MACE-MPA-0 (machine-learned potential) predicts that CoNi3Si2 (P21/m) (remark: without LO-TO splitting) has a highest optical phonon frequency at Γ of 375 cm⁻¹.

PET-OMat-S (machine-learned potential) predicts that NiAuSb2 (P-3m1, No. 164) (remark: without LO-TO splitting) has a highest optical phonon frequency at Γ of 201 cm⁻¹.

GGA-PBEsol predicts that W3Ge2Si4 (C2/m) (remark: without LO-TO splitting) has a highest optical phonon frequency at Γ of 419 cm⁻¹.

GGA-PBEsol predicts that Ga3PAsSb (P3m1) (remark: without LO-TO splitting) has a highest optical phonon frequency at Γ of 348 cm⁻¹.

GGA-PBE predicts that NbVO5 (Pmn21) (remark: without LO-TO splitting) has a highest optical phonon frequency at Γ of 974 cm⁻¹.

GGA-PBE predicts that Ga2CO (P3m1) (remark: without LO-TO splitting) has a highest optical phonon frequency at Γ of 637 cm⁻¹.

MACE-MPA-0 (machine-learned potential) predicts that NiTiGe2 (Pmn21, No. 31) (remark: without LO-TO splitting) has a highest optical phonon frequency at Γ of 246 cm⁻¹.

EAM (force field) predicts that AlCuAg (C2/m, No. 12) (remark: doubtful: it relaxed to a cell whose proportions differ from the given one's by over 8%; without LO-TO splitting) has a highest optical phonon frequency at Γ of 300 cm⁻¹.

PET-OMat-S (machine-learned potential) gives Sn2CuAu (Imm2, No. 44) (remark: without LO-TO splitting) a highest optical phonon frequency at Γ of 213 cm⁻¹.

GGA-PBEsol gives InGaAlN3 (Cm) (remark: without LO-TO splitting) a highest optical phonon frequency at Γ of 702 cm⁻¹.

PBEsol+D3 gives CdHg4Te5 (I-4m2) (remark: without LO-TO splitting) a highest optical phonon frequency at Γ of 164 cm⁻¹. Experimentally, Hg0.8Cd0.2Te (alloy, F-43m) has a highest zone-centre phonon of 151.5 cm⁻¹ (film, 300 K, far-infrared reflectivity).

MACE-MPA-0 (machine-learned potential) predicts that Ni2Fe3 (C2/m, No. 12) (remark: without LO-TO splitting) has a highest optical phonon frequency at Γ of 254 cm⁻¹.